First-principles data

* PuS (plutonium monosulphide) (R$\bar{3}$m, #166): r²SCAN V/N 22.2 Å3/atom [experimental value: PuS (Fm-3m): volume = 21.21 Å³/atom (diffraction)]
* GaAs: GaAs with 3 As removed, in charge state −1, structure b00786: our DFT code (PBEsol) total energy change from the initial state 0.76 eV
* AcNi$_2$Al$_3$ (Cmcm, #63): PBE mass density 6.59 g/cm^3, decomposition energy (negative if stable) -10 meV per atom, atomization energy per atom 4.49 eV atom⁻¹, density of states at the Fermi energy 0.48 per eV per atom
* NdNi2Si2 (I4/mmm): r²SCAN V/N 15.6 Å3/atom [experimental value: volume = 15.58 Å³/atom (diffraction)]
* Ti–MgSe–InP(110) heterostructure with 3 atomic planes of MgSe: our DFT code (PBE) electron injection barrier 0.540 eV, midgap state density (log10) 12.18 per eV and cm², interfacial work of separation 1.00 J/m²
* CsSrH3 (Pm-3m): r²SCAN formation energy -0.48 eV atom⁻¹
* CsLaS2 (R-3m): r2SCAN+rVV10 total magnetic moment per atom 0.00 μB/atom
* Si: the Si(001) surface with 1 As, 1 P and 3 H added, structure 9caf24: our DFT code (PBEsol) total energy change from the initial state -3.21 eV
* Ba(OH)$_2$ (barium dihydroxide) (C2, #5), compare: structure: RPBE against the same structure RPBE energy relative to the lower-energy structure reported for its trial -23 meV per atom
* KY2CuTe4 (R3m): r2SCAN+rVV10 V/N 31.7 Å3/atom
* Sr(H$_2$PO$_2$)$_2$ (strontium phosphinate) (C2/c, #15): r2SCAN+rVV10 formation energy -1.66 eV atom⁻¹
* ZrNb$_4$Sn$_2$Si (I4/mcm, #140): PBEsol total magnetic moment per atom 0.00 μB/atom
* GaAs:Be (40% AlAs, [Be] = 10^19.9 cm⁻³, growth temperature 900 °C, anion share 0.7): VASP (PBEsol with hybrid band edges) (remark: in holes, at the solubility limit) log10 of the doping limit in cm⁻³ 19.64
* MgHfN$_2$ (R$\bar{3}$m, #166): r2SCAN+rVV10 formation energy -1.73 eV atom⁻¹
* K$_2$LiYF$_6$ (Fm$\bar{3}$m, #225): HSE06 calculated VBM–CBM gap 9.10 eV
* HfTeSe (P3m1, #156): optB86b-vdW V/N 27.8 Å3/atom
* Sr$_2$Pd$_2$Al (001) surface (Immm, #71): PBE work function Φ 2.10 eV
* Al2O3: α-Al2O3 with 4 N added and 2 O removed, in charge state −2, structure 378a0f: r²SCAN total energy change from the initial state -0.82 eV
* KVTeO$_5$ (P$\bar{1}$, #2): r²SCAN electron self-trapping energy 1.16 eV, electron polaron level depth (E$_{CBM}$ − ε$_{pol}$) 2.42 eV, E$_{CBM}$ − E$_{level}$ for an electron self-trapped on vanadium 2.42 eV
* LuCCl (C2/m, #12), compare: mixture: LDA against the same mixture ΔE$_{LDA}$ vs. competing-phase mixture 92 meV per atom
* ScPtZn (Pnma), (210) surface: PET-MAD, on structures that it relaxed and DFT didn't (remark: on (210), nearest to Pt and Sc) dissociative adsorption energy of CH$_4$ with fragments on neighboring sites, relaxed and evaluated with a machine-learned potential -0.03 eV
* Zn3S2F2 (I-4m2): r2SCAN+rVV10 formation energy -1.64 eV atom⁻¹
* Rh$_3$Ge$_7$ (Im$\bar{3}$m, #229), compare: mixture: RPBE against the same mixture RPBE energy relative to the mixture of competing phases 24 meV per atom
* LaRu (Pm$\bar{3}$m, #221): r²SCAN mass density 8.90 g/cm^3, atomization energy per atom 5.16 eV atom⁻¹, density of states at the Fermi energy 0.667 per eV per atom